Formula, Space group, Case, lab value, Method, Remark, Result
Bi2O7Si2, "Fd-3m, no. 227", -, -, DFT-PBEsol, -, calculated E_gap 2.6 eV
Ti4CoNi3, Fmm2, on the lattice of Mn4CoNi3, -, DFT-PBEsol, -, mean NN distance 2.385 Å; mean bond length between the Ti site and its 12 nearest neighbours 2.487 Å
C4TaTiW2, "C2/m, no. 12", -, -, MACE-MPA-0 (machine-learned potential), -, formation enthalpy -0.4 eV atom⁻¹
BaO8Se2Tl2, "R-3m, no. 166", under +5.4% shear between [0001] and [11-20], -, DD-r2SCANH, -, calculated E_gap 6.8 eV
BeMg2Se2Te, P3m1, -, -, DFT-PBEsol, -, C13 32.64 GPa; C33 95.35 GPa; C44 14.42 GPa; polycrystalline Poisson's ratio ν (Hill average) 0.333; longitudinal acoustic velocity (polycrystalline average) 4.477 km/s; transverse acoustic velocity vT in polycrystalline form 2.242 km/s
SnZrO3, Amm2, -, -, DFT (r2SCAN), -, calculated minimum direct energy gap 2.840 eV
KAlTe2, P42/m, +3% biaxial strain in the (001) plane, -, GW (G₀W₀@r2SCAN), -, calculated minimum direct energy gap 4.319 eV
Co3Ni2, "R-3m, no. 166", -, -, DFT-PBEsol, -, D(E) averaged from about 0.2 eV below to about 0.2 eV above EF 1.123 states/eV per atom; electron spin polarization in an energy window around EF -72.31 %; largest atomic spin magnetic moment 1.658 μ_B
ordered Mn8Sn0.5Ge0.5, "C2/m, no. 12", -, -, DFT-PBEsol, -, mean atomic volume 11 Å^3/atom
BaCuO4P, "I-4, no. 82", -, -, SevenNet-l3i5 (machine-learned potential), -, mean atomic volume 17 Å^3/atom
Al2Ga3N4P, "R3m, no. 160", -, -, DFT-PBEsol, -, formation enthalpy -0.7 eV atom⁻¹
GeI4, "I-42m, no. 121", at a pressure of 6 GPa, GeI4 (Pa-3) at ambient pressure: volume 42.02 Å³/atom (diffraction), DFT (LDA), -, mean atomic volume 31 Å^3/atom
AgAu2In, "I4/mmm, no. 139", -, -, MS1, -, D(E) averaged from about 0.2 eV below to about 0.2 eV above EF 0.303 states/eV per atom; average Fermi velocity 12.18 10⁵ m/s
CoSb2-type IrN2, -, -0.75% (100) biaxial strain, -, DFT-PBEsol, doubtful: two programs disagree under PBEsol, strain energy 3.262 meV atom⁻¹
ErRbS2, "R-3m, no. 166", "ε_[1-100] = +1%, uniaxial", -, SevenNet-0 (machine-learned potential), -, strain energy 0.525 meV atom⁻¹; stress along the uniaxial loading direction (positive for tension) 0.622 GPa
Al2Ru7, "P-3m1, no. 164", using the Fe7Al2 cell parameters, -, DFT-PBEsol, -, D(E) averaged from about 0.2 eV below to about 0.2 eV above EF 0.824 states/eV per atom; electron spin polarization in an energy window around EF -4.13 %; largest atomic spin magnetic moment 0.587 μ_B